DFT results

## PbCd2Te3 (Cc)
PBEsol results
remark: without LO-TO splitting
top zone-centre optical mode: 151 1/cm

## Zr4AuAlN2 (P-6m2)
MACE-MPA-0 (machine-learned potential) results
remark: without LO-TO splitting
top zone-centre optical mode: 431 1/cm

## TaPt8 (I4/mmm), uniaxially strained by +1.6% along [100]
PBEsol results
remark: without LO-TO splitting
top zone-centre optical mode: 179 1/cm

## Sb4Se3 (Pnma), at 1 GPa
r2SCAN+D3(BJ) results
remark: without LO-TO splitting
top zone-centre optical mode: 221 1/cm

## EuC2 (I4/mmm), under biaxial strain of +3% in the (001) plane, other dimensions fixed
PBEsol results
remark: without LO-TO splitting
top zone-centre optical mode: 1748 1/cm
observed: unstrained EuC2 (C2/c): highest zone-centre phonon = 1837 cm⁻¹ (powder, Raman)

## Cs2TlCl3 (Immm), -1.5% isotropic strain within the (001) plane
HSE06 results
remark: without LO-TO splitting
top zone-centre optical mode: 127 1/cm

## RuPt (P4/mmm), under +3.6% shear between [100] and [001]
r²SCAN results
remark: without LO-TO splitting
top zone-centre optical mode: 213 1/cm

## InAl3P4 (P3m1)
PET-OMat-S (machine-learned potential) results
remark: without LO-TO splitting
top zone-centre optical mode: 448 1/cm

## In6P3AsSb2 (P3m1), -1.5% [1-100] uniaxial strain, lateral dimensions fixed
SG4 results
remark: without LO-TO splitting
top zone-centre optical mode: 317 1/cm

## Ta2Nb3V (R-3m)
PBEsol results
remark: without LO-TO splitting
top zone-centre optical mode: 370 1/cm

## B20 CoSi (P213)
GFN1-xTB (tight binding) results
remark: without LO-TO splitting
top zone-centre optical mode: 411 1/cm
observed: highest zone-centre phonon = 420 cm⁻¹ (single crystal, infrared reflectivity)

## rock-salt NaF (Fm-3m), +1.5% biaxial strain in the (111) plane
PBEsol results
remark: doubtful; without LO-TO splitting
top zone-centre optical mode: 240 1/cm
observed: unstrained NaF (Fm-3m): highest zone-centre phonon = 250.5 cm⁻¹

## Cs2MgH4 (I4/mmm), -2.4% biaxial strain in the (100) plane
PBEsol results
remark: without LO-TO splitting
top zone-centre optical mode: 1077 1/cm

## TiCuAl3 (P3m1)
EAM (force field) results
remark: without LO-TO splitting
top zone-centre optical mode: 282 1/cm

## IrRh2Pt (I-4m2)
SevenNet-0 (machine-learned potential) results
remark: without LO-TO splitting
top zone-centre optical mode: 159 1/cm

## CaF2-type NiSi2, +2.25% isotropic strain within the (110) plane
LDA results
remark: without LO-TO splitting
top zone-centre optical mode: 346 1/cm

## BaMo2O4 (Imma)
r²SCAN results
remark: without LO-TO splitting
top zone-centre optical mode: 583 1/cm

## AgGaSn2 (P4/mmm)
PET-MAD-S 1.6 (machine-learned potential) results
remark: without LO-TO splitting
top zone-centre optical mode: 118 1/cm

## VZr3Ti2N6 (P-3m1)
PBEsol results
remark: without LO-TO splitting
top zone-centre optical mode: 577 1/cm

## Pb2Hg2S3Se (R-3m)
r²SCAN results
remark: without LO-TO splitting
top zone-centre optical mode: 220 1/cm

## V7Pt (Im-3m)
PBEsol results
remark: without LO-TO splitting
top zone-centre optical mode: 310 1/cm

## Sr6S5Te (C2/m), in the Ba6S5Te lattice
r²SCAN results
remark: without LO-TO splitting
top zone-centre optical mode: 194 1/cm

## ZrPt5 (Cmmm)
PBEsol results
remark: without LO-TO splitting
top zone-centre optical mode: 209 1/cm

## SnPb3C2Ge2 (Pmm2), under biaxial strain of +1.6% in the (001) plane, other dimensions fixed
PBEsol results
remark: without LO-TO splitting
top zone-centre optical mode: 451 1/cm